La3Ti2AlO9 (P4/mmm)
functional: DFT-r2SCAN
near-Fermi-level density of states (DOS, window half-width ≈ 0.4 eV): 0.321 states/eV per atom

BaSnHf2O6 (Pmm2)
functional: rSCAN
calculated minimum direct band gap: 3.626 eV

Si2N2O (Cmc2_1), under uniaxial strain of -2.4% in the [100] direction
functional: PET-MAD-S 1.6+D3(BJ) (machine-learned potential)
volume per atom: 11.6 A^3/atom
lab value: unstrained Si2N2O (Cmc21): volume 11.82 Å³/atom (diffraction)

FeAlN2O8 (C2)
functional: SevenNet-l3i5 (machine-learned potential)
compression modulus: 58 GPa

LaAlO3 (Imma), (001) plane strained biaxially by -3%, remaining dimensions unchanged
functional: DFT-PBEsol
remark: doubtful
directionally averaged hole effective mass (harmonic mean): 0.952 mₑ

wurtzite InP (P63mc), +4.5% shear strain between [11-20] and [1-100]
functional: DFT-PBE
mean nearest-neighbor separation: 2.566 angstrom
shortest P–X distance (X in the first shell): 2.566 angstrom
d_max from P to its first coordination shell: 2.592 angstrom

ordered W0.75Mo0.25O3 (Pmm2), (001) plane strained biaxially by -2.4%, remaining dimensions unchanged
functional: WC
calculated E_g: 0.18 eV

ordered GaSe0.5S0.5, two-dimensional crystal
functional: PBEsol+D3(BJ)
remark: doubtful
electron affinity χ: 3.84 eV

BiAsTa2O4S4, two-dimensional crystal
functional: DFT-PBEsol
directionally averaged hole effective mass (harmonic mean): 0.344 mₑ

Pb2ZrTiO6 (P4/mmm)
functional: SevenNet-0 (machine-learned potential)
remark: without LO-TO splitting
highest Γ-point phonon frequency: 713 cm^-1

K6MgTe4 (P6_3mc)
functional: PBE+D3(BJ)
effective mass of electrons: 0.27 mₑ

BiAsO4 (Cmmm)
functional: DFT-PBEsol
formation energy: -1.12 eV atom⁻¹
lab value: BiAsO4 (phase not stated): formation enthalpy -795.21 kJ/mol (298.15 K)

TiCoAl2 (Fm-3m), P = 4.5 GPa
functional: DFT-r2SCAN
remark: doubtful
total magnetic moment per atom: 0.39 μB per atom

Sc4Al3N7 (Immm), (001) plane strained biaxially by +2.4%, remaining dimensions unchanged
functional: DFT-PBEsol
effective mass of electrons: 0.41 mₑ

MoW4Ge3Si7 (Cm)
functional: DFT-PBEsol
mean bond length between the Mo site and its 10 nearest neighbours: 2.636 angstrom

BiSbSTe2 (R3m)
functional: PET-MAD-S 1.6+D3(BJ) (machine-learned potential)
elastic modulus C44: 20.84 GPa
polycrystalline Poisson's ratio ν (Hill average): 0.264